compound & symmetry & functional & E$_{form}$ [eV/atom] & measured \\
\hline
AgScS$_2$ & No. 160 & DFT (PBE) & -1.3 & - \\
HfSnSr$_2$O$_6$ & No. 123 & DFT (PBEsol) & -2.9 & - \\
TiC & No. 187 & DFT-LDA & -0.2 & TiC (Fm-3m): formation enthalpy = -186 kJ/mol, or -0.964 eV per atom (give or take 0.093, at 298 K) \\
MgSnO$_2$ & No. 99 & PBE+D3(BJ) & -1.8 & - \\